Computed values

BeSiP2 (I-42d)
functional: HSE06+D3
computed smallest direct gap: 1.74 eV
D<sub>calc</sub>: 2.57 g/cm³
decomposition energy ΔE<sub>d</sub> (compound minus competing phases): -150 meV atom⁻¹

Y<sub>5</sub>Gd<sub>3</sub>O<sub>12</sub> (P1)
functional: DFT-HSE06
computed smallest direct gap: 5.44 eV

MoSiO5 (P4/n)
functional: r2SCAN+U+rVV10
computed smallest direct gap: 3.04 eV

Ta<sub>2</sub>Al<sub>3</sub>Gd<sub>4</sub>TlO<sub>16</sub> (P2<sub>1</sub>/c)
functional: DFT-HSE06
computed smallest direct gap: 4.83 eV

Ba4Pt2HfTiO12 (R3m)
functional: DFT-HSE06
computed smallest direct gap: 4.12 eV
computed band gap with SOC: 3.84 eV

Hf<sub>3</sub>NiS<sub>6</sub> (C2/m)
functional: DFT-HSE06
computed smallest direct gap: 1.58 eV
computed band gap with SOC: 0.92 eV

CuZn4AlS6 (C222)
functional: DFT-HSE06
computed smallest direct gap: 2.93 eV
D<sub>calc</sub>: 3.86 g/cm³
decomposition energy ΔE<sub>d</sub> (compound minus competing phases): 3 meV atom⁻¹

AuCa<sub>2</sub>N (R-3m)
functional: r2SCANh
computed smallest direct gap: 1.46 eV
computed band gap with SOC: 1.34 eV
D<sub>calc</sub>: 5.99 g/cm³
decomposition energy ΔE<sub>d</sub> (compound minus competing phases): 15 meV atom⁻¹

Sb<sub>2</sub>SiO<sub>5</sub> (Cmc2<sub>1</sub>)
functional: DFT-HSE06
computed smallest direct gap: 4.43 eV
D<sub>calc</sub>: 5.25 g/cm³

InBa<sub>4</sub>As<sub>3</sub>Te (Pbam)
functional: DFT-HSE06
computed smallest direct gap: 1.38 eV
computed band gap with SOC: 1.30 eV

YBiS3 (Pnma)
functional: DFT-HSE06
computed smallest direct gap: 2.92 eV
computed band gap with SOC: 2.17 eV

Ti<sub>2</sub>HfO<sub>6</sub> (I4<sub>1</sub>/amd)
functional: DFT-HSE06
computed smallest direct gap: 3.85 eV
D<sub>calc</sub>: 5.60 g/cm³
decomposition energy ΔE<sub>d</sub> (compound minus competing phases): 29 meV atom⁻¹

ordered inverse spinel SnMg<sub>2</sub>O<sub>4</sub> (P4<sub>1</sub>22)
functional: DFT-HSE06
computed smallest direct gap: 4.86 eV
computed band gap with SOC: 4.75 eV

Ir<sub>6</sub>LaPbNaB<sub>7</sub>N<sub>7</sub>Te<sub>12</sub> (P3)
functional: DFT-HSE06
computed smallest direct gap: 0.39 eV

KCu3WS4 (P2)
functional: DFT-HSE06
computed smallest direct gap: 0.84 eV

W<sub>8</sub>Se<sub>11</sub>S<sub>14</sub> (P-3)
functional: DFT-HSE06
computed smallest direct gap: 1.49 eV

Bi<sub>2</sub>Sb<sub>2</sub>F<sub>15</sub> (P1)
functional: DFT-HSE06
computed smallest direct gap: 5.37 eV
D<sub>calc</sub>: 4.74 g/cm³

MgPtTeO6 (P6322)
functional: DFT-HSE06
computed smallest direct gap: 4.28 eV

Ba<sub>3</sub>GeO (Pbcm)
functional: r2SCAN+rVV10
computed smallest direct gap: 0.37 eV
expt.: Ba3GeO (Pnma): optical gap = 0.58 eV (at an unstated temperature, by diffuse reflectance, on a polycrystal)

Tl2CS3 (C2/c)
functional: r2SCAN+rVV10
computed smallest direct gap: 1.85 eV

PbZn(BO3)2 (P2/c)
functional: DFT-HSE06
computed smallest direct gap: 2.82 eV
computed band gap with SOC: 2.71 eV

Ti<sub>2</sub>YRbO<sub>6</sub> (P4/mmm)
functional: DFT-HSE06
computed smallest direct gap: 4.31 eV

Lu2MgAl4Te4S6 (P-3m1)
functional: HSE06+D3
computed smallest direct gap: 2.91 eV
computed band gap with SOC: 2.59 eV
D<sub>calc</sub>: 4.59 g/cm³
decomposition energy ΔE<sub>d</sub> (compound minus competing phases): 52 meV atom⁻¹

ZrSe<sub>2</sub> (Fd-3m)
functional: DFT-HSE06
computed smallest direct gap: 0.66 eV
computed band gap with SOC: 0.48 eV
D<sub>calc</sub>: 5.19 g/cm³
decomposition energy ΔE<sub>d</sub> (compound minus competing phases): 14 meV atom⁻¹
expt.: ZrSe2 (P-3m1): smallest direct gap = 1.61 eV, band gap = 1.18 eV, density = 5.47 g/cm³

TaSeO<sub>3</sub>F<sub>3</sub> (P3)
functional: r2SCAN+rVV10
computed smallest direct gap: 4.85 eV

AlN<sub>2</sub>H<sub>5</sub>F<sub>2</sub> (Pc)
functional: DFT-HSE06
computed smallest direct gap: 6.91 eV

Hf<sub>2</sub>MgLi<sub>2</sub>N<sub>4</sub> (R-3m)
functional: DFT-HSE06
computed smallest direct gap: 3.57 eV
computed band gap with SOC: 2.51 eV

TlCl (Pm-3m)
functional: DFT-HSE06
computed smallest direct gap: 2.74 eV
computed band gap with SOC: 2.23 eV
expt.: smallest direct gap = 3.41 eV (CsCl structure, 4.2 K, X6+ to X6-), band gap = 3.22 eV (indirect)

ZrZnK<sub>2</sub>SeS<sub>3</sub> (Cm)
functional: DFT-HSE06
computed smallest direct gap: 1.30 eV
computed band gap with SOC: 1.29 eV

ZnCl2 (P42/nmc)
functional: DFT-r2SCAN
computed smallest direct gap: 4.51 eV

MgBi<sub>2</sub>La<sub>4</sub>O<sub>4</sub> (Cmce)
functional: DFT-HSE06
computed smallest direct gap: 0.84 eV

ScAsO<sub>3</sub> (Pnma)
functional: DFT-HSE06
computed smallest direct gap: 3.76 eV